Calculated properties

crystal & space group & method & remark & result & expt. \\
\hline
hexagonal ZrMoS$_{4}$ & P-6m2 & GFN1-xTB (tight binding) & doubtful: it relaxed to a cell whose proportions differ from the given one's by over 8% & Hill-averaged shear modulus G$_{H}$ 20.14 GPa; Young's modulus (Voigt–Reuss–Hill average) 53.66 GPa; C11 128.1 GPa; C12 54.72 GPa; C13 17.03 GPa & - \\
MnNi2O4 & Fd-3m & SevenNet-l3i5 (machine-learned potential) & not the ground state & Hill-averaged shear modulus G$_{H}$ 43.37 GPa; Young's modulus (Voigt–Reuss–Hill average) 118.7 GPa; C11 194.5 GPa; C12 127.3 GPa; C44 51.46 GPa; Poisson's ratio ν$_{H}$ in the Hill approximation 0.368 & - \\
monoclinic ScBi$_{2}$FeO$_{6}$ & C2/m & PET-OMat-S (machine-learned potential) & - & Hill-averaged shear modulus G$_{H}$ 59.79 GPa; Young's modulus (Voigt–Reuss–Hill average) 151.4 GPa & - \\
hcp Ir & P6$_{3}$/mmc & PET-MAD-S 1.6 (machine-learned potential) & - & Hill-averaged shear modulus G$_{H}$ 141.6 GPa; Young's modulus (Voigt–Reuss–Hill average) 363.5 GPa; C11 513.8 GPa; C12 146.0 GPa; C13 169.8 GPa; C33 518.9 GPa & Ir (Fm-3m): shear modulus = 209.7 GPa; Ir (fcc, Fm-3m): Young's modulus = 530 GPa (approximate) \\
rutile SnO$_{2}$ & - & PBE & - & Hill-averaged shear modulus G$_{H}$ 84.00 GPa; Young's modulus (Voigt–Reuss–Hill average) 216.6 GPa; C11 208.8 GPa; C12 139.9 GPa; C13 127.3 GPa & shear modulus = 98 GPa (polycrystal, ultrasonic), Young's modulus = 263 GPa (298 K), C11 = 261.7 GPa (cassiterite (rutile structure), 298 K), C12 = 177.2 GPa (cassiterite (rutile structure), 298 K), C13 = 155.5 GPa (single crystal) \\
trigonal ordered W$_{0.5}$Mo$_{0.5}$Al$_{5}$ & P312 & PET-OMat-S (machine-learned potential) & - & Hill-averaged shear modulus G$_{H}$ 100.8 GPa; Young's modulus (Voigt–Reuss–Hill average) 244.7 GPa; C11 258.4 GPa; C12 73.97 GPa; C13 81.64 GPa; C33 296.5 GPa & - \\
hexagonal ordered Ta$_{0.5}$Nb$_{0.5}$C & P-6m2 & PET-OMat-S (machine-learned potential) & - & Hill-averaged shear modulus G$_{H}$ 102.7 GPa; Young's modulus (Voigt–Reuss–Hill average) 273.6 GPa; C11 440.7 GPa; C12 177.1 GPa; C13 151.7 GPa; C33 607.9 GPa & - \\
c-Si & - & MACE-MPA-0 (machine-learned potential) & - & Hill-averaged shear modulus G$_{H}$ 49.18 GPa; Young's modulus (Voigt–Reuss–Hill average) 124.0 GPa; C11 127.3 GPa; C12 65.87 GPa; C44 67.41 GPa; Poisson's ratio ν$_{H}$ in the Hill approximation 0.261 & shear modulus = 66.5 GPa, Young's modulus = 169 GPa (diamond, 298 K, in the (111) plane), C11 = 165.77 GPa (diamond structure, 298 K), C12 = 63.9 GPa (diamond, single crystal, pure), C44 = 79 GPa (diamond, single crystal, 298 K, p-type, 160 ohm cm, Debye-Sears effect), Poisson's ratio = 0.279 \\
cubic Li3Bi & Fm-3m & LDA & - & Hill-averaged shear modulus G$_{H}$ 27.04 GPa; Young's modulus (Voigt–Reuss–Hill average) 63.94 GPa; C11 48.28 GPa; C12 26.15 GPa; C44 48.44 GPa & - \\
rhombohedral GdGa$_{2}$AlO$_{6}$ & R3 & MACE-MPA-0 (machine-learned potential) & - & Hill-averaged shear modulus G$_{H}$ 71.87 GPa; Young's modulus (Voigt–Reuss–Hill average) 187.9 GPa; C11 309.8 GPa; C12 145.2 GPa; C13 87.16 GPa; C33 235.8 GPa & - \\
rhombohedral InGa$_{4}$N$_{4}$Sb & R3m & MACE-MPA-0 (machine-learned potential) & - & Hill-averaged shear modulus G$_{H}$ 16.22 GPa; Young's modulus (Voigt–Reuss–Hill average) 44.09 GPa; C11 156.7 GPa; C12 62.21 GPa; C13 3.17 GPa; C33 74.95 GPa & - \\
orthorhombic MnRuPtNi$_{5}$ & Immm & PET-OMat-S (machine-learned potential) & - & Hill-averaged shear modulus G$_{H}$ 84.33 GPa; Young's modulus (Voigt–Reuss–Hill average) 219.6 GPa; Poisson's ratio ν$_{H}$ in the Hill approximation 0.302; speed of sound (longitudinal, polycrystalline) 5.205 km s⁻¹; polycrystalline transverse sound velocity 2.771 km s⁻¹; Debye temperature from elastic constants 400.6 K & - \\
orthorhombic ordered Sn$_{0.25}$Si$_{0.25}$Ge$_{0.5}$ & Pmm2 & LDA & - & Hill-averaged shear modulus G$_{H}$ 46.17 GPa; Young's modulus (Voigt–Reuss–Hill average) 113.0 GPa; Poisson's ratio ν$_{H}$ in the Hill approximation 0.223; empirical-model Hv 6.972 GPa; speed of sound (longitudinal, polycrystalline) 5.045 km s⁻¹; polycrystalline transverse sound velocity 3.011 km s⁻¹ & - \\
trigonal InGaAlAs$_{3}$ & P3m1 & SevenNet-l3i5 (machine-learned potential) & - & Hill-averaged shear modulus G$_{H}$ 27.26 GPa; Young's modulus (Voigt–Reuss–Hill average) 70.44 GPa; C11 96.63 GPa; C12 37.77 GPa; C13 34.40 GPa; C33 102.2 GPa & - \\
rock-salt InN & Fm-3m & PET-OMAD-S (machine-learned potential) & - & Hill-averaged shear modulus G$_{H}$ 99.69 GPa; Young's modulus (Voigt–Reuss–Hill average) 250.7 GPa; C11 270.5 GPa; C12 122.7 GPa; C44 121.8 GPa; Poisson's ratio ν$_{H}$ in the Hill approximation 0.257 & - \\
LaYLu2O6 & Pm & SevenNet-l3i5 (machine-learned potential) & - & Hill-averaged shear modulus G$_{H}$ 41.44 GPa; Young's modulus (Voigt–Reuss–Hill average) 112.7 GPa; Poisson's ratio ν$_{H}$ in the Hill approximation 0.359; speed of sound (longitudinal, polycrystalline) 4.873 km s⁻¹; polycrystalline transverse sound velocity 2.282 km s⁻¹; Debye temperature from elastic constants 316.9 K & - \\